Computed values

In experiments on V4Ba3O13 (C2/c), a = 16.107, b = 8.949, c = 10.171 Å (powder XRD, on the paper's own axes). V4Ba3O13 (space group C2/c) was studied in RPBE (remark: it relaxed far from the starting structure), where its unit-cell parameter a equals 15.845 Å, its b equals 9.451 Å, its cell parameter along the c axis equals 10.540 Å and its crystallographic angle β equals 108.35 degrees. As measured, CdSr2Ge2OS6 (P-421m) has a = 9.608 Å (single crystal, 296 K, single-crystal X-ray diffraction). Within LAK, melilite-type CdSr2Ge2OS6 is found to have a unit-cell parameter a of 9.749 Å and a cell parameter along the c axis of 6.298 Å. Experimentally, Ga2Y (P6/mmm) has a = 4.2, c = 4.1 Å. Within DFT (LDA), Ga2Y (space group P6/mmm) is found to have a unit-cell parameter a of 4.120 Å and a cell parameter along the c axis of 3.985 Å. In the lab, AuZr3 (Pm-3n) shows a = 5.482 Å (A15). Within revTPSS, A15 AuZr3 is found to have a unit-cell parameter a of 5.469 Å. As measured, La2O2(SO4) (C2/c) has a = 14.362, b = 4.288, c = 8.391 Å (single crystal, single-crystal diffraction, on the paper's own axes). Within BLYP, La2O2(SO4) (space group C2/c) is found to have a unit-cell parameter a of 14.652 Å, a b of 4.375 Å, a cell parameter along the c axis of 8.565 Å and a crystallographic angle β of 107.19 degrees. Experiment gives Bi4Pb7Se13 (C2/m) a = 13.991, b = 4.262, c = 23.432 Å (300 K, on the paper's own axes). Bi4Pb7Se13 (space group C2/m) was studied in DFT (LDA), where its unit-cell parameter a equals 13.851 Å, its b equals 4.168 Å, its cell parameter along the c axis equals 23.200 Å and its crystallographic angle β equals 96.74 degrees. Experiment gives MoN (P63mc) a = 5.725, c = 5.608 Å (hexagonal, superstructure cell with doubled axes). Within revPBE, delta-MoN (space group P63mc) is found to have a unit-cell parameter a of 5.767 Å and a cell parameter along the c axis of 5.679 Å. Measurements on HfO2 (P21/c) find a = 5.116, b = 5.172, c = 5.295 Å (on the paper's own axes). Within vdW-DF-cx, baddeleyite-type HfO2 is found to have a unit-cell parameter a of 5.086 Å, a b of 5.202 Å, a cell parameter along the c axis of 5.246 Å and a crystallographic angle β of 99.24 degrees.